Stillinger-Weber (force field) gives Cd2HgSeTe2 (space group P3m1) a volume of 31.7 Å³ per atom.
PBE gives Al2AsN (space group P-4m2) a volume of 16.2 Å³ per atom.
optB88-vdW predicts that β-PtI2 has a volume of 33.4 Å³ per atom.
PBEsol gives BaNi2AsP (space group I4mm) a volume of 18.7 Å³ per atom.
PBEsol predicts that lautite (CuAsS) has a volume of 19.4 Å³ per atom. As measured, it has a volume of 19.37 Å³/atom (diffraction).
PBEsol predicts that Fe3Co3NiPd2 (space group P31m) has a volume of 11.8 Å³ per atom.
PBE+D3(BJ) predicts that MgZnAsCl (space group P3m1) has a volume of 24.1 Å³ per atom.
revTPSS predicts that AlInN2 (space group P-4m2) has a volume of 12.9 Å³ per atom.